{"compound": "Ca3Ni2Si7", "space_group": "Cmmm", "method": "r²SCAN", "formation energy per atom [eV atom⁻¹]": -0.39}
{"compound": "cubic Li₅InBr₈", "space_group": "F4̄3m", "method": "r2SCAN+rVV10", "m*_DOS (electrons) [m_0]": 0.31, "conduction band effective density of states N_c at room temperature [cm⁻³]": 4.4e+18, "splitting between the lowest and second-lowest conduction bands [eV]": 3.28, "hole effective mass [m_0]": 2.2, "density of states effective mass of holes [m_0]": 7.0, "N_V (300 K) [cm⁻³]": 4.7e+20}
{"compound": "monoclinic cesium bisulfate", "method": "r²SCAN", "number of electrons in occupied 5p states per Cs atom": 6.0, "mean energy of the filled cesium 5p states measured from the valence band edge [eV]": -5.54, "number of electrons in occupied 1s states per H atom": 0.4, "mean energy of the filled hydrogen 1s states measured from the valence band edge [eV]": -8.21, "number of electrons in occupied 3p states per S atom": 1.3, "mean energy of the filled sulfur 3p states measured from the valence band edge [eV]": -5.90}
{"compound": "ErRhGe", "space_group": "Pnma", "method": "r²SCAN", "N(E_F) [per eV per atom]": 0.37}
{"compound": "rhombohedral YZnAsS", "space_group": "R3̄m", "method": "r²SCAN", "mean energy of the filled arsenic 4p states measured from the valence band edge [eV]": -2.72, "number of electrons in occupied 3p states per S atom": 4.7, "mean energy of the filled sulfur 3p states measured from the valence band edge [eV]": -3.09}
{"compound": "NaUS3", "space_group": "P21/m", "method": "r2SCAN+rVV10", "U spin moment magnitude (with SOC) [Bohr magnetons]": 1.02}
{"compound": "Ni2InSe2S", "space_group": "Cc", "method": "r²SCAN", "modulus of the sulfur nuclear quadrupole coupling e²Qq/h [MHz]": 9.25, "maximum sulfur nuclear quadrupole resonance (NQR) frequency [MHz]": 4.67}
{"compound": "SrAu3Zn2", "space_group": "Cmcm", "method": "r²SCAN", "optical dielectric constant (real part, 633 nm)": -12, "dielectric loss factor ε″ at 633 nm wavelength": 21}
{"compound": "triclinic MgVSiO₅", "space_group": "P1", "method": "r2SCAN+U", "effective electron mass in the c direction [m_0]": 1.7, "electron effective mass along a direction 13° from [100] [m_0]": 26}
{"compound": "trigonal La₆Ge₃Se₁₄", "space_group": "P3", "method": "r2SCAN+rVV10", "average Bader volume per La atom [Å³]": 21.7, "average Bader volume per Ge atom [Å³]": 15.7, "average Bader volume per Se atom [Å³]": 31.2}
{"compound": "monoclinic Na₂Sr₃PuO₆", "space_group": "C2/m", "method": "r²SCAN", "E_above_hull [meV atom⁻¹]": 27, "atomisation energy per atom [eV atom⁻¹]": 5.08, "density [g/cm³]": 5.79, "formation energy per atom including spin-orbit coupling [eV atom⁻¹]": -2.773}
{"compound": "ScZn12", "space_group": "I4/mmm", "method": "r²SCAN", "worst-axis ρ_0λ [×10⁻¹⁶ Ω m²]": 19.8}
{"compound": "tetragonal FeRh₄Cu", "space_group": "P4/mmm", "method": "r²SCAN", "G [GPa]": 104, "modulus of elasticity in tension [GPa]": 272, "Poisson's ratio (μ)": 0.30, "density [g/cm³]": 11.1, "bulk modulus −V(∂P/∂V) [GPa]": 230, "Ranganathan–Ostoja-Starzewski anisotropy index": 0.67}
{"compound": "monoclinic Ag₆Ga₅Al", "space_group": "C2/m", "method": "r²SCAN", "small-sphere absorption in water over the 400–700 nm range [μm²/μm³]": 7.6, "small-sphere absorption in water over the 700–1350 nm range [μm²/μm³]": 2.5}
{"compound": "perovskite NaOsO₃", "method": "r²SCAN", "G [GPa]": 99.1, "modulus of elasticity in tension [GPa]": 248, "Poisson's ratio (μ)": 0.25, "density [g/cm³]": 8.03, "bulk modulus −V(∂P/∂V) [GPa]": 167, "Ranganathan–Ostoja-Starzewski anisotropy index": 0.74, "observed": "bulk modulus = 152 GPa (orthorhombic perovskite, synchrotron XRD compression to 41 GPa)"}
{"compound": "tetragonal Ni₅SiSb", "space_group": "P4/mmm", "method": "r²SCAN", "reflectivity (450 nm) [%]": 47, "reflectivity (550 nm) [%]": 53, "reflectivity (633 nm) [%]": 60, "reflectivity (650 nm) [%]": 61}
{"compound": "monoclinic HfTaN", "space_group": "C2/m", "method": "r²SCAN", "reflectivity (450 nm) [%]": 48, "reflectivity (550 nm) [%]": 51, "reflectivity (633 nm) [%]": 53, "reflectivity (650 nm) [%]": 54}
{"compound": "tetragonal Sr₂Pd₄PtSn₃", "space_group": "P4̄m2", "method": "r²SCAN", "hyperbolic window width [eV]": 0.00, "mean imaginary part of the interband dielectric function from 800 to 2500 nm": 29}
{"compound": "Mg4NiO4(OH)2", "space_group": "P-3m1", "method": "r2SCAN+U+rVV10", "formation energy per atom [eV atom⁻¹]": -2.32}
{"compound": "orthorhombic Sc₅Pd₆Al", "space_group": "Immm", "method": "r²SCAN", "hyperbolic window width [eV]": 0.00, "mean imaginary part of the interband dielectric function from 800 to 2500 nm": 26}
{"compound": "(N2H5)(H2PO4)", "space_group": "P212121", "method": "r2SCAN+rVV10 shifted to the HSE06 gap", "threshold energy for direct absorption of 1 per micrometer [eV]": 8.03, "calculated optical absorption onset relative to E_g [eV]": 0.56, "threshold energy for direct absorption of 10 per micrometer [eV]": 9.13, "α_dir(589 nm) [per μm]": 0.00, "ideal solar cell efficiency for a 0.5 μm thick absorber with direct absorption only [%]": 0.0}
{"compound": "orthorhombic MgTa₃Ru₄", "space_group": "Pmmm", "system": "99Ru Mössbauer parameters", "method": "r²SCAN", "mean isomer shift δ with respect to metallic ruthenium [mm/s]": -0.11}
{"compound": "NbCoPt2", "space_group": "Pmmn", "method": "r²SCAN", "44 component of the elastic stiffness tensor in Voigt notation [GPa]": 74.2, "55 component of the elastic stiffness tensor in Voigt notation [GPa]": 95.7, "66 component of the elastic stiffness tensor in Voigt notation [GPa]": 92.7}
{"compound": "Y2HfIr4Ge3", "space_group": "P-4m2", "method": "r²SCAN", "formation energy per atom [eV atom⁻¹]": -0.91}